First-principles data

At the G0W0@PBE level, orthorhombic Zn<sub>2</sub>BaAs<sub>2</sub> (using the r²SCAN-relaxed structure) shows a calculated direct gap E<sub>g</sub>^dir of 0.83 eV.

According to rev-vdW-DF2, Heusler AlHfPd<sub>2</sub> has a lattice parameter a of 6.390 angstrom. As measured, it has a = 6.376 Å (polycrystal, powder XRD).

According to HSEsol, AuAgTe<sub>4</sub> in P2/c, no. 13 has a lattice parameter a of 8.887 angstrom, a unit-cell edge length b of 4.503 angstrom, a lattice parameter c of 10.055 angstrom and a crystallographic angle β of 124.02 degrees. In the lab, AuAgTe4 (P2/c) shows b = 4.478 Å (X-ray structure refinement, on the paper's own axes).

At the GGA-PBE level, wurtzite InN shows a formation enthalpy of 0.12 eV/atom. Experiment gives InN (P63mc) a formation enthalpy of -4.1 kcal/mol (298.15 K).

At the AM05 level, hexagonal close-packed Lu shows an effective isotropic shear modulus μ of 35.2 GPa, an orientation-averaged Young's modulus of 85.3 GPa, a ν<sub>iso</sub> of 0.212, an elastic constant C<sub>11</sub> of 98.0 GPa, an elastic constant C<sub>12</sub> of 29.1 GPa and an elastic constant C<sub>13</sub> of 22.1 GPa. As measured, it has a shear modulus of 27.2 GPa (hcp), a Young's modulus of 68.6 GPa (hcp, 298 K), a Poisson's ratio of 0.265, a C11 of 88.96 GPa (hcp, single crystal, 147.4 K), a C12 of 32 GPa (single crystal, ultrasonic) and a C13 of 28 GPa (hcp, single crystal, 300 K).

According to r2SCAN+rVV10, TiAg<sub>2</sub>Cs<sub>2</sub>S<sub>4</sub> in P4<sub>2</sub>/mcm, no. 132 has an average volume per atom of 27.2 Å^3/atom. Experimentally, it has a volume of 27.35 Å³/atom (153 K, diffraction).

According to G0W0@r2SCAN, rhombohedral CsGeBr<sub>3</sub> (after r2SCAN+rVV10 structural relaxation) has a calculated band gap of 2.20 eV.

At the HSE06 hybrid DFT level, VKO<sub>3</sub> in Pbcm, no. 57 shows a high-frequency dielectric constant of 2.89.